[GGA-PBEsol] CsMn2P2 (space group I4/mmm), antiferromagnetic order between adjacent (100) planes: volume = 21 Å³ per atom [lab value: CsMn2P2 (I4/mmm): volume = 23.87 Å³/atom (diffraction)]